DFT results

silver aluminum indium telluride (Ag$_{2}$AlInTe$_{4}$) in I$\bar{4}$, (001) plane strained biaxially by +0.8% by PET-MAD-S 1.6 (machine-learned potential) -> atomic volume 32.5 Å³ per atom
alpha-NaMnO2 in C2/m by PBE (remark: not the ground state) -> atomic volume 11.4 Å³ per atom; vs measured: volume = 10.70 Å³/atom (diffraction)